First-principles data

rSCAN run on CaNbO3 (Imma, orthorhombic) (remark: doubtful: it includes the strain energy of another functional's geometry) finished: enthalpy of formation = -2.99 eV/atom
HSE06 run on CaZnSi3 (I4mm, tetragonal) finished: average volume per atom = 18.5 Å^3/atom
r2SCAN run on ordered In0.25Ga0.75Sb (Cm, monoclinic) finished: average distance from the Ga site to its 4 nearest neighbors = 2.672 Å
PET-OMat-S (machine-learned potential) run on CoBiS (Pmn21, orthorhombic) finished: lowest optical phonon frequency at Γ (imaginary shown as negative) = 82.65 cm-1
M08-HX run on LaBN2 (R-3m), -2.25% biaxial strain in the (10-10) plane, other dimensions held finished: calculated E_g = 5.48 eV
PET-OMat-S (machine-learned potential) run on Pd4PtAg4 (I4/mmm, tetragonal), +1% uniaxial strain along [001] finished: E_strain = 0.332 meV per atom, uniaxial stress (+ tensile, − compressive) = 0.683 GPa
r2SCAN+D3(BJ) run on In6Te5S (Cm) finished: mean nearest-neighbour (NN) distance of tellurium for a coordination number of 3 = 2.842 Å, mean nearest-neighbour (NN) distance of sulfur for a coordination number of 3 = 2.560 Å
mBJ run on CsIrSe2 (R-3m, rhombohedral), on the lattice of CsIrS2 finished: calculated E_g (direct) = 1.695 eV
HSE06 run on BaTiP2S8 (P-3, trigonal), +4.5% biaxial strain in the (0001) plane finished: calculated E_g (direct) = 1.736 eV
evGW0@r2SCAN run on SrCaO2 (P4/mmm) finished: calculated E_g = 5.99 eV
r2SCAN run on Ta5VPd4 (Cmmm, orthorhombic) finished: average volume per atom = 16.2 Å^3/atom
G0W0+BSE run on Li3BrICl (Cc, monoclinic) finished: n_BSE(589 nm) = 1.830
r2SCAN run on FrYTe2 (P63/mmc, hexagonal) finished: cell length a = 4.550 Å, c lattice constant = 18.14 Å, density = 5.791 g/cc, avg. NN distance r_NN = 3.310 Å
r2SCAN+rVV10 run on 3R-tungsten disulfide finished: average volume per atom = 18.1 Å^3/atom [lab value: volume 17.74 Å³/atom (diffraction)]
OFR2 run on TaNbWMo (I4/mmm, tetragonal) finished: enthalpy of formation = -0.12 eV/atom
PET-OMat-S (machine-learned potential) run on Nb3Mo3RuCu (Pmm2, orthorhombic) finished: lowest optical phonon frequency at Γ (imaginary shown as negative) = 91.99 cm-1